{"formula": "SiOSe", "sg": "Cmc2_1, No. 36", "xc": "r2SCAN+rVV10", "volume per atom [Å3/atom]": 20.2}
{"formula": "BaCu4Se3", "sg": "Cmcm, No. 63", "xc": "PBEsol", "theoretical direct gap E_g^dir [eV]": 0.61}
{"formula": "Er3NiSi3", "sg": "C2/m, No. 12", "xc": "r2SCAN", "formation energy [eV per atom]": -0.89}
{"formula": "SrPdSi3", "sg": "I4mm, No. 107", "case": "pair: Pd Si", "xc": "a learned potential, in random cells that it relaxed and DFT didn't", "MLIP ordering energy (MLIP-relaxed cells, no DFT relaxation) [meV per atom]": 116}
{"formula": "Cs2AuF", "sg": "Pmmm, No. 47", "xc": "r2SCAN+rVV10", "formation energy [eV per atom]": -1.59}
{"formula": "Pb2PoO3(TeO3)", "sg": "P2_1, No. 4", "xc": "HSE06 with spin-orbit coupling", "valley splitting energy at the top of the valence band with the HSE06 hybrid functional [meV]": 68, "HSE06+SOC band gap indirectness (E_dir − E_g) [eV]": 0.36}
{"formula": "RbMn2AuAs2", "sg": "I4/mmm, No. 139", "xc": "r2SCAN+rVV10", "ρ_calc [g/cm3]": 6.08, "formation energy ΔE_cp relative to the most competing phases [meV per atom]": 24, "cohesive energy E_c [eV per atom]": 3.44}
{"formula": "TaO2I", "sg": "Cmcm, No. 63", "xc": "r2SCAN, of the electrons alone, at long wavelengths", "optical birefringence": 0.537, "real part of the refractive index": 2.350}
{"formula": "SrMg2Pd", "sg": "Cmcm, No. 63", "xc": "r2SCAN", "formation energy [eV per atom]": -0.45}
{"formula": "low-BaSi2O5", "xc": "an optimally tuned hybrid (PBE-based)", "optimally tuned short-range exact-exchange fraction [%]": 34.9, "spread of the Wannier function used for tuning [Å²]": 1.31}
{"formula": "LiSc2Ru", "sg": "Fm-3m", "xc": "linear response in PBEsol", "dimensionless e-ph coupling constant": 0.36}
{"formula": "CaCu2Zn3", "sg": "P6/mmm, No. 191", "xc": "PBEsol", "volume per atom [Å3/atom]": 15.8}
{"formula": "Ti5Al2C3", "sg": "R-3m, No. 166", "xc": "phonons alone in r2SCAN, at 300 K", "r2SCAN electron mean free path at 300 K [nm]": 12.4}
{"formula": "TaS2", "sg": "P6_3/mmc, No. 194", "lab value": "volume = 19.18 Å³/atom (diffraction)", "xc": "r2SCAN", "volume per atom [Å3/atom]": 20.5}
{"formula": "K3AgSe2", "sg": "R-3c, No. 167", "xc": "r2SCAN+rVV10", "formation energy [eV per atom]": -1.04}
{"formula": "K2NiF4-type Rb2ZnF4", "xc": "r2SCAN+rVV10", "formation energy [eV per atom]": -2.90}
{"formula": "Rb4CaSb2", "sg": "R-3m", "xc": "r2SCAN+rVV10", "lowest optical phonon frequency [cm⁻¹]": 24, "maximum zone-center phonon frequency with LO-TO splitting [cm⁻¹]": 263, "vibrational frequency of calcium moving in phase with its own copies [cm⁻¹]": 148}
{"formula": "Hf2TiSb", "sg": "Cmcm, No. 63", "xc": "r2SCAN", "magnetic moment per atom [Bohr magnetons per atom]": 0.32}
{"formula": "GeOsSe", "sg": "P2_1/c, No. 14", "xc": "r2SCAN+rVV10", "ρ_calc [g/cm3]": 10.93, "formation energy ΔE_cp relative to the most competing phases [meV per atom]": 18, "cohesive energy E_c [eV per atom]": 5.28}
{"formula": "Li5Sn2", "sg": "R-3m, No. 166", "lab value": "volume = 18.37 Å³/atom (diffraction)", "xc": "r2SCAN+rVV10", "volume per atom [Å3/atom]": 17.9}
{"formula": "Li3(N3)Cl2", "sg": "C2/m, No. 12", "case": "compare: mixture", "xc": "RPBE against the same mixture", "RPBE formation energy with respect to the mixture of competing phases [meV per atom]": 47}
{"formula": "NbAl3B8", "sg": "P6/mmm, No. 191", "xc": "PBEsol", "magnetic moment per atom [Bohr magnetons per atom]": 0.00}
{"formula": "CuNbOCl4", "sg": "P4/n", "xc": "r2SCAN+rVV10", "volume per atom [Å3/atom]": 20.1}
{"formula": "α-TiNI", "sg": "Pmmn, No. 59", "lab value": "volume = 20.68 Å³/atom (diffraction)", "xc": "HSE06+D3", "volume per atom [Å3/atom]": 19.7}